Q: What does r2SCAN give for BeMnSe2 in I-42d?
A: The net magnetic moment μ is 0.0 μB/atom.

Task: estimate the HSE06+D3(BJ) result for WSnS2Se2 in R3m (at 4.5 GPa) (remark: doubtful).
Answer: computed direct gap Eg,dir 1.702 eV

Experiment gives unstrained CaSiO3 (P-1) a volume of 12.18 Å³/atom (diffraction).
Task: estimate the r2SCANh result for cubic CaSiO3 perovskite in Pm-3m (-2.25% biaxial strain in the (001) plane).
Answer: cell volume per atom 9 Å^3/atom

Q: What does PBEsol give for CoIr3Ge2 in P-6m2 (at 6 GPa)?
A: The cell volume per atom is 13 Å^3/atom.

Q: What does LDA give for CdI2-type SiS2 in P-3m1?
A: The relative energy vs. the P6322 polymorph is -286.0 meV/atom.

Task: estimate the DD-r2SCANH result for C18H12N4 in P-1.
Answer: computed direct gap Eg,dir 3.014 eV

Q: What does BEEF-vdW give for V2CrFe in Fm-3m (+3% shear strain between [110] and [001])?
A: The computed band gap is 0.0 eV.

Q: What does r2SCAN give for Y2MnS4 in Cmc2_1 (spins ferromagnetic)?
A: The maximum atom-resolved spin moment is 4.378 μ_B.

Q: What does WC give for BaMnS2O8 in R-3?
A: The net magnetic moment μ is 0.4 μB/atom.

Task: estimate the PBEsol result for SrRu2Ga5 in Immm.
Answer: cell volume per atom 18 Å^3/atom

Task: estimate the r2SCAN result for BeGa2Te4 in I-4 (+2% biaxial strain in the (001) plane).
Answer: cell volume per atom 30 Å^3/atom

Q: What does HSE06+D3(BJ) give for C20H19NO4 in P-1?
A: The computed band gap is 2.7 eV.